Computed values

1. anatase TiO2 (space group I41/amd), +0.75% uniaxial strain along [100]: r2SCAN meta-GGA ε$_s$ 49.9; vs measured: unstrained TiO2 (anatase, I41/amd): static permittivity 31 (298 K, at 1 MHz)
2. MnP-type PdSi (space group Pnma), -3.6% uniaxial strain along [001]: PBEsol+DMFT largest screened d-shell local moment in the paramagnetic phase 0.017 Bohr magnetons, max. d-shell μ$_{inst}$ 0.780 Bohr magnetons, ratio of the quasiparticle effective mass to the band mass 1.012
3. In$_2$Ti$_2$O$_7$ (space group No. 12), (001) plane strained biaxially by -2%: DFT-LDA theoretical E$_g$^dir 3.220 eV
4. Ba$_2$MnTeO$_6$ (space group No. 225): DFT (PBEsol) (remark: not the ground state) largest local magnetic moment (spin contribution) 4.092 Bohr magnetons; vs measured: ordered moment 4.34 μB (for Mn, 2.1 K, neutron powder diffraction)